First-principles data

Compound, Space group, System, Theory, Remark, Result, experimental value
Li2PbSiO4, P3121, -, PBEsol, -, electron effective mass 0.93 m_e, -
MgCu2SiO4, "P-3m1, no. 164", at 4 GPa, PBE, -, calculated band gap 0.00 eV, -
CoNiRuAl, "I-4m2, no. 119", -, PBEsol, -, formation enthalpy -0.17 eV atom⁻¹, -
hexagonal close-packed Y, -, -, PBE, -, N(E) within ~0.2 eV of EF 1.960 states/eV per atom; mean carrier speed at the Fermi energy 2.617 10⁵ m/s, -
ScIn2AlO6, "R3, no. 146", -1% uniaxial strain along [0001], PBE, -, mean atomic volume 11.6 Å³/atom, -
ReCl6, R-3, at 2 GPa, r2SCAN+rVV10, -, a 5.774 angstrom; unit-cell parameter c 15.85 angstrom; ρ 4.342 g/cm3; average nearest-neighbor distance ⟨dNN⟩ 2.277 angstrom; min. Re–1NN distance 2.277 angstrom; maximum first-shell bond length around rhenium 2.277 angstrom, -
ordered HgSe0.25Te0.75, "I-42m, no. 121", -, Stillinger-Weber (force field), -, mean atomic volume 32.2 Å³/atom, -
ordered Sn0.125Si0.375Ge0.5, "Amm2, no. 38", +2.4% uniaxial strain along [010], PBEsol, -, a 4.014 angstrom; lattice parameter b 8.248 angstrom; unit-cell parameter c 11.29 angstrom; ρ 4.387 g/cm3; average nearest-neighbor distance ⟨dNN⟩ 2.441 angstrom; min. Ge–1NN distance 2.404 angstrom, -
ScN, "P6_3mc, no. 186", on the lattice of InN, PBE, -, average nearest-neighbor distance ⟨dNN⟩ 2.174 angstrom; average Sc-site bond length (4 nearest neighbors) 2.188 angstrom, -
Cu, Fm-3m, -, r2SCAN, -, N(E) within ~0.2 eV of EF 0.283 states/eV per atom; mean carrier speed at the Fermi energy 11.52 10⁵ m/s, -
Tl3Al, "P-6m2, no. 187", at 2 GPa, r2SCAN, -, calculated band gap 0.00 eV, -
NaLuVO4, Pbcm, -, r2SCAN, -, magnetization M 0.00 μB per atom, -
CaTi2S4, "I4_1/amd, no. 141", -, LDA, doubtful: it includes the strain energy of another functional's geometry, ΔE relative to P2/m 137.1 meV/atom, -
Hg2BiCl, R3m, -, LDA, doubtful: it relaxed to a cell whose proportions differ from the given one's by over 8%, mean atomic volume 27.8 Å³/atom, -
ScAlO3, "R3, no. 146", "-1.5% biaxial strain in the (0001) plane, other dimensions held", PBEsol, doubtful, hole effective mass (harmonic mean over directions) 3.361 m_e, -
ordered W0.75Mo0.25C, "Imm2, no. 44", -, MACE-MPA-0 (machine-learned potential), without LO-TO splitting, ω_max(Γ) 660 1/cm, -
antifluorite Mg2Si, -, -, PBE+D3(BJ), -, minimum optical phonon frequency ω_min at the Γ point (imaginary modes negative) 269.6 1/cm, -
ordered Mg0.5Hg0.5Se5, "C2/m, no. 12", -, MACE-MPA-0 (machine-learned potential), -, formation enthalpy -0.06 eV atom⁻¹, -
NiWMo2, "Cmm2, no. 35", -, PBE, -, N(E) within ~0.2 eV of EF 0.778 states/eV per atom; mean carrier speed at the Fermi energy 4.642 10⁵ m/s, -
WMn2Sn, "Fm-3m, no. 225", -, PET-OMat-S (machine-learned potential), -, mean atomic volume 14.2 Å³/atom, volume = 15.75 Å³/atom (diffraction)
AgCuCoSn, "F-43m, no. 216", -, MACE-MPA-0 (machine-learned potential), -, stiffness matrix element C11 100.0 GPa; stiffness matrix element C12 116.3 GPa; stiffness matrix element C44 49.76 GPa, -
WTiV2O8, "P2/m, no. 10", at 4 GPa, PBEsol, -, magnetization M 0.28 μB per atom, -
TiTaSiGe, "Pmmm, no. 47", +2% biaxial strain in the (001) plane, r2SCAN, -, maximum first-shell bond length around tantalum 2.998 angstrom; lattice strain perpendicular to the (001) planes -1.801 %, -
vacancy-ordered double perovskite Cs2HfCl6, -, -, MACE-MPA-0 (machine-learned potential), -, aggregate compressional wave velocity VP 1.807 km s⁻¹; polycrystalline transverse sound velocity 1.034 km s⁻¹; Debye temperature derived from elastic moduli 104.7 K, -
AlB3N4, "Imm2, no. 44", -, GLLB-SC, -, calculated band gap 4.94 eV, -
marcasite-type RuSb2, Pnnm, -, PET-MAD-S 1.6+D3(BJ) (machine-learned potential), -, bulk modulus K 120 GPa, -
KLaTi2O6, Amm2, +2.25% shear strain between [100] and [001], PBEsol+U, -, electron effective mass 1.04 m_e, -
Nb2C, "P-3m1, no. 164", -, PBE, -, a 3.132 angstrom; unit-cell parameter c 4.980 angstrom; ρ 7.766 g/cm3; average nearest-neighbor distance ⟨dNN⟩ 2.194 angstrom; min. Nb–1NN distance 2.194 angstrom; maximum first-shell bond length around niobium 2.194 angstrom, "a = 3.122, c = 4.964 Å (Mo2C type), density = 7.85 g/cm³ (Mo2C type, x-ray)"
A15 V3Au, "Pm-3n, no. 223", -, PBEsol, -, N(E) within ~0.2 eV of EF 1.765 states/eV per atom, -
Sn2GeC, "P-4m2, no. 115", -, PBEsol, -, stiffness matrix element C13 57.05 GPa; stiffness matrix element C33 122.1 GPa; stiffness matrix element C44 51.38 GPa; Poisson's ratio νH in the Hill approximation 0.287; Vickers hardness predicted by an empirical model 5.909 GPa; aggregate compressional wave velocity VP 4.601 km s⁻¹, -
BiSb5Te6, "P3m1, no. 156", "+1% uniaxial strain along [11-20], other dimensions held", PBE+D3(BJ), -, "energy relative to the unstrained structure 0.821 meV/atom; uniaxial stress (+ tensile, − compressive) 0.837 GPa", -
Zr2MoRu3Si3, "Amm2, no. 38", -1% uniaxial strain along [100], PBE, -, N(E) within ~0.2 eV of EF 0.588 states/eV per atom, -